When C5Ti4W (space group R-3m) (+1% [0001] uniaxial strain) is calculated with PBEsol, the lattice constant a is 3.030 Å, the lattice constant c is 37.75 Å, the density is 7.226 g/cm³, the mean distance to the nearest neighbour is 2.148 Å, the shortest distance from Ti to its first shell of neighbours is 2.139 Å and the longest distance from Ti to its first shell of neighbours is 2.166 Å.

We ran PBEsol on anatase titanium dioxide (space group I41/amd) and found that its lattice constant a is 3.773 Å, its lattice constant c is 9.564 Å, its density is 3.896 g/cm³, its mean distance to the nearest neighbour is 1.930 Å, its shortest distance from Ti to its first shell of neighbours is 1.930 Å and its longest distance from Ti to its first shell of neighbours is 1.985 Å. In the lab, it shows a = 3.785, c = 9.494 Å (powder XRD) and a density of 3.84 g/cm³ (anatase, specific gravity).

When h-Al2Ti is calculated with r2SCAN+rVV10, the calculated band gap is 0.00 eV.

When GeMoNb2Si5 (space group Cm) is calculated with PET-OMat-S (machine-learned potential), the bulk modulus is 168 GPa.

When Li2Te2V (space group P-4m2) (cell parameters taken from Li2VSe2) is calculated with PBEsol, the net magnetic moment is 0.60 μB/atom.

We ran PET-OMAD-S (machine-learned potential) on marcasite-type iron diselenide and found that its shear modulus (Hill average) is 90.52 GPa, its Young's modulus (Hill average) is 219.3 GPa, its Poisson's ratio (Hill average) is 0.211, its longitudinal speed of sound in a polycrystal is 5.763 km/s, its transverse speed of sound in a polycrystal is 3.486 km/s and its elastic Debye temperature is 456.4 K. In experiments on it, the Debye temperature is 366 K (calorimetric).

We ran PBEsol+D3(BJ) on H2ZnSO5 (space group P-1) and found that its calculated smallest direct gap is 4.664 eV.

When FeO3Tl (space group R-3c) (-3% equibiaxial strain in (10-10), other strain components zero) is calculated with PBE, the net magnetic moment is 0.53 μB/atom.

We ran PBE on F10HfSn3 (space group Pmmm) (at 12 GPa) and found that its lattice constant a is 3.655 Å, its lattice constant b is 6.484 Å, its lattice constant c is 7.351 Å, its density is 6.907 g/cm³, its mean distance to the nearest neighbour is 2.264 Å and its shortest distance from Hf to its first shell of neighbours is 2.048 Å.

We ran PBEsol on C2NbSi (space group P3m1) and found that its density of states within about 0.4 eV of the Fermi level is 0.358 states/eV per atom.

When Hg5S3Se2 (space group Cm) is calculated with PET-OMat-S (machine-learned potential), the shear modulus (Hill average) is 15.67 GPa and the Young's modulus (Hill average) is 42.15 GPa.

When ordered In0.5Al0.5N (space group P3m1) is calculated with r2SCAN, the calculated band gap is 0.58 eV. In the lab, In0.5Al0.5N (alloy, wurtzite, P63mc) shows an optical gap of 2.56 eV (film, sputtered on sapphire, degenerate n-type 10^20-10^21 cm-3, Burstein-Moss shifted).

When chalcopyrite copper indium diselenide ((001) plane strained biaxially by +2%) is calculated with PBEsol, the calculated band gap is 0.00 eV. In the lab, unstrained CuInSe2 (chalcopyrite, I-42d) shows a band gap of 1.02 eV (approximate).

We ran WC on PdPtS2 (space group P-3m1) and found that its density of states within about 0.2 eV of the Fermi level is 0.417 states/eV per atom and its mean Fermi velocity is 3.721 10⁵ m/s.

When In2AlN3 (space group P-3m1) (+2.4% uniaxial strain along [11-20]) is calculated with PBE, the hole mass (harmonic mean over directions) is 0.627 m_e.

We ran LDA on Ba2OS (space group R-3m) ((0001) plane strained biaxially by +1%) and found that its energy relative to the unstrained cell is 1.412 meV/atom and its mean in-plane stress, positive in tension is 0.976 GPa.